compound & space group & functional & remark & result & measured \\
\hline
tetragonal CdP$_2$ & - & B3LYP & - & calculated energy gap 2.6 eV & band gap = 2.02 eV (single crystal, 293 K) \\
orthorhombic In$_2$Ba$_2$Se$_5$ & Pbca & PBE+D3 & - & average volume per atom 30 Å3/atom & volume = 30.57 Å³/atom (diffraction) \\
orthorhombic KClO$_4$ & - & DFT-PBEsol & - & high-frequency dielectric constant ε$_∞$ 2.26 & - \\
LiF & Fm-3m & PET-OMAD, harmonic, on a structure that the potential relaxed and DFT didn't & without LO-TO splitting & highest phonon wavenumber at q = 0 (without LO–TO splitting) 286 cm-1 & highest zone-centre phonon = 305.2 cm⁻¹ \\
CaCu5-type LaNi5 & P6/mmm & r²SCAN, at 300 K with vibrations & - & average volume per atom 14 Å3/atom & volume = 14.42 Å³/atom (diffraction) \\
monoclinic NbInO$_4$ & P2/c & HSEsol & - & formation energy from the elements -2.4 eV/atom & - \\
orthorhombic CrBaO$_4$ & Pnma & BLYP & - & average volume per atom 17 Å3/atom & volume = 15.38 Å³/atom (diffraction) \\
orthorhombic GaLaO$_3$ & Pnma & LAK & - & lattice constant a 5.561 angstrom; b lattice parameter 7.875 angstrom; cell length c 5.569 angstrom & a = 3.875 Å (perovskite, on the paper's own axes) \\
AlI3 & P21/c & r²SCAN+D4 & - & average volume per atom 43 Å3/atom & volume = 41.17 Å³/atom (diffraction) \\
lorandite (TlAsS$_2$) & - & BEEF-vdW & - & formation energy from the elements -0.3 eV/atom & - \\
orthorhombic MnNaF$_3$ & Pnma & r²SCAN+D3 & - & average volume per atom 12 Å3/atom & volume = 12.76 Å³/atom (diffraction) \\
cubic LuH$_2$ & - & PBE0 & - & formation energy from the elements -0.7 eV/atom & formation enthalpy = -208 kJ/mol \\
rhombohedral AsI$_3$ & R$\bar{3}$ & DFT-r2SCAN & - & formation energy from the elements -0.2 eV/atom & formation enthalpy = -13.6 kcal/mol, or -0.147 eV/atom (298 K) \\
tetragonal Ni$_2$YB$_2$C & I4/mmm & DFT-HSE06 & - & formation energy from the elements -0.5 eV/atom & - \\
monoclinic NaSb & P2$_1$/c & r²SCAN+D4 & - & formation energy from the elements -0.4 eV/atom & formation enthalpy = -66.2 kJ/mol (at 298 K) \\
LaPO4 & P21/c & revTPSS & - & average volume per atom 13 Å3/atom & volume = 12.79 Å³/atom (diffraction) \\
monoclinic MoOCl$_2$ & C2/m & DFT-PBE & - & lattice constant a 15.287 angstrom; b lattice parameter 3.781 angstrom; cell length c 6.570 angstrom; lattice parameter β 106.83 ° & a = 12.721, b = 3.755, c = 6.524 Å (monoclinic NbOCl2-type layered, on the paper's own axes) \\
alpha-CdSO4 & - & DFT-r2SCAN & - & average volume per atom 12 Å3/atom & volume = 12.12 Å³/atom (diffraction) \\
zircon VGdO$_4$ & - & DFT-PBE & - & elastic stiffness constant C$_{33}$ 283 GPa; elastic stiffness constant C$_{44}$ 41.7 GPa; elastic stiffness constant C$_{66}$ 15.2 GPa & - \\
A15 GaCr$_3$ & - & vdW-DF-cx & - & total magnetic moment per atom 0.0 μB per atom & - \\
NiAs-type PbPt & - & revPBE & - & average volume per atom 24 Å3/atom & volume = 21.49 Å³/atom (diffraction) \\
cubic Fe$_2$Ca$_3$Si$_3$O$_{12}$ & Ia$\bar{3}$d & PBE0 & - & formation energy from the elements -2.8 eV/atom & formation enthalpy = -5769.1 kJ/mol (andradite, 298 K) \\
Cs2CdGe3S8 & P212121 & DFT-HSE06 & - & average volume per atom 32 Å3/atom & volume = 28.32 Å³/atom (293 K, diffraction) \\
orthorhombic Mn$_3$B$_4$ & Immm & SCAN & - & average volume per atom 8 Å3/atom & volume = 8.24 Å³/atom (diffraction) \\